α-cesium tin bromide
functional: GW (G0W0@PBEsol)
computed Eg (direct): 1.143 eV

LiAuTe4 in P2/c, on the lattice of AuAgTe4
functional: PBEsol0
computed Eg (direct): 1.764 eV

MgCdZnO3 in Cm, +1.5% shear strain between [010] and [001]
functional: HSE03
computed Eg (direct): 2.190 eV

SnCsI2Br perovskite in P4/mmm
functional: DFT (PBE)
computed Eg (direct): 0.172 eV
lab value: SnCsI2Br (alloy, Pm-3m): band gap 1.41 eV (film, 295 K, diffuse reflectance)

In2GaAlO6 in Cm, -3% uniaxial strain along [010]
functional: HSE06@PBE
computed Eg (direct): 3.185 eV

Al2BiScO6 in R32
functional: DFT (PBEsol)
computed Eg (direct): 2.477 eV

defect chalcopyrite HgIn2Te4 in I-4
functional: DFT (PBEsol)
computed Eg (direct): 0.515 eV
lab value: band gap 0.86 eV

MgZn5O6 in P3m1, +1.6% biaxial strain in the (10-10) plane
functional: vdW-DF
computed Eg (direct): 1.276 eV